Computed values

We ran PBE+D3(BJ) on nevskite (bismuth monoselenide) and found that its heat of formation is -0.33 eV atom⁻¹. Measurements on it find a formation enthalpy of -46.1 kJ/mol (298.15 K).

When W2Se3Te in No. 44 is calculated with PET-OMat-S+D3(BJ) (machine-learned potential) (remark: without LO-TO splitting), the top zone-centre optical mode is 299 cm⁻¹.

When NaLi2CuTiSe4 in No. 111 (biaxially strained by -3% in the (001) plane) is calculated with PET-MAD-S 1.6 (machine-learned potential), the average volume per atom is 23.6 Å³ per atom.

We ran DFT-PBEsol on NdNiPdAl3 in No. 194 (remark: doubtful) and found that its density of states within about 0.4 eV of the Fermi energy is 1.426 states/eV per atom and its spin polarisation near the Fermi level is 59.01 %.

When CdZn3Te4 in Cm is calculated with DFT (LDA) (remark: doubtful: it includes the strain energy of another functional's geometry), the heat of formation is -0.36 eV atom⁻¹.

We ran DFT-PBE on a 2D sheet of tin(II) iodide and found that its mean nearest-neighbor separation is 3.223 Å, its thickness t measured between outermost atomic centres is 3.689 Å, its cell parameter a is 4.577 Å and its mean Sn-site bond distance (CN = 6) is 3.223 Å.

When SnGe2O6 in No. 21 (constrained to the TiGe2O6 lattice) is calculated with MACE-MPA-0 (machine-learned potential), the frequency of the lowest Γ-point optical mode (negative values denote imaginary frequencies) is -124.3 cm⁻¹.

When TaPb2CGe2 in No. 156 is calculated with DFT-PBE, the cell parameter a is 3.371 Å, the c-axis length is 14.01 Å, the D_calc is 9.064 g/cc, the mean nearest-neighbor separation is 2.517 Å, the shortest Pb nearest-neighbour distance is 2.320 Å and the d_max from Pb to its first coordination shell is 3.371 Å.

When MnAg in No. 221 (constrained to the CdAg lattice) is calculated with RPBE, the elastic stiffness c12 is 26.84 GPa, the elastic stiffness c44 is 28.63 GPa, the largest local magnetic moment (spin contribution) is 4.157 μ_B and the VRH Poisson's ratio is 0.276.

We ran DFT (LDA) on nickel bismuthide in No. 194 (constrained to the NiSb lattice) and found that its density of states within about 0.2 eV of the Fermi energy is 0.517 states/eV per atom, its avg. Fermi velocity vF is 7.021 10⁵ m/s and its largest local magnetic moment (spin contribution) is 0.000 μ_B.

When RuNi3Si8 in No. 65 is calculated with PET-OMat-S (machine-learned potential), the bulk elastic modulus is 158 GPa.

When InGaCdO4 in No. 160 is calculated with PET-OMAD-S+D3(BJ) (machine-learned potential), the average volume per atom is 12.6 Å³ per atom.

When lanthanum aluminate in No. 74 (at 1.5 gigapascals) is calculated with PET-OMAD-S+D3(BJ) (machine-learned potential), the average volume per atom is 10.7 Å³ per atom. In the lab, LaAlO3 (Pm-3m) at ambient pressure shows a volume of 11.08 Å³/atom (diffraction).

We ran DFT (LDA) on GeSi2O6 in C222 (-0.5% biaxial strain in the (001) plane) and found that its cell parameter a is 5.085 Å, its unit-cell edge length b is 8.940 Å, its c-axis length is 5.681 Å, its D_calc is 2.891 g/cc, its mean nearest-neighbor separation is 1.620 Å and its shortest O nearest-neighbour distance is 1.605 Å.

When CdB2ZrO6 in No. 148 (biaxially strained by +1% in the (0001) plane) is calculated with DFT-PBEsol, the calculated lowest direct bandgap is 4.321 eV.

When Sb2IrAlO6 in No. 25 is calculated with rev-vdW-DF2, the D_calc is 7.688 g/cc, the mean nearest-neighbor separation is 1.972 Å, the cell parameter a is 3.849 Å, the unit-cell edge length b is 7.565 Å, the c-axis length is 4.144 Å and the mean Ir-site bond distance (CN = 5) is 2.009 Å.

When MgHg3ZnTe5 in No. 44 (biaxially strained by -1.5% in the (100) plane) is calculated with DFT-PBEsol, the strain energy is 3.236 meV atom⁻¹ and the avg. in-plane stress (+ = tension) is -1.033 GPa.

When Hg5S3Se2 in No. 119 is calculated with PET-OMAD-S (machine-learned potential) (remark: without LO-TO splitting), the top zone-centre optical mode is 255 cm⁻¹.

We ran PET-MAD-S 1.6 (machine-learned potential) on ZrTiN2 in No. 166 (biaxially strained by +1.6% in the (0001) plane) and found that its strain energy is 6.631 meV atom⁻¹ and its avg. in-plane stress (+ = tension) is 6.053 GPa.

We ran WC on SnSi7C8 in No. 156 and found that its me* is 0.39 m₀.

We ran optB88-vdW on WMo3Se8 in No. 25 (biaxially strained by -0.75% in the (010) plane) and found that its direction-averaged hole mass mh (harmonic mean) is 1.016 m₀, its strain energy is 1.587 meV atom⁻¹ and its avg. in-plane stress (+ = tension) is -1.575 GPa.

When NiCu2Al in P2/m (+0.5% biaxial strain in the (001) plane) is calculated with DFT-PBE (remark: doubtful), the (001) out-of-plane strain is -0.302 %.

We ran DFT (LDA) on TiFe5Co6 in No. 10 ([001], [010] shear strain component = +2.25%) (remark: doubtful) and found that its density of states within about 0.4 eV of the Fermi energy is 1.071 states/eV per atom and its spin polarisation near the Fermi level is -49.05 %.

We ran PET-MAD-S 1.6 (machine-learned potential) on SnGe5N8 in No. 6 and found that its polycrystalline shear modulus in the Voigt-Reuss-Hill approximation is 68.31 GPa, its Hill-averaged Young's modulus is 179.0 GPa, its VRH Poisson's ratio is 0.310, its calculated Vickers hardness (empirical relation) is 10.31 GPa, its longitudinal sound speed in the polycrystalline material is 6.772 km s⁻¹ and its polycrystalline transverse sound velocity is 3.552 km s⁻¹.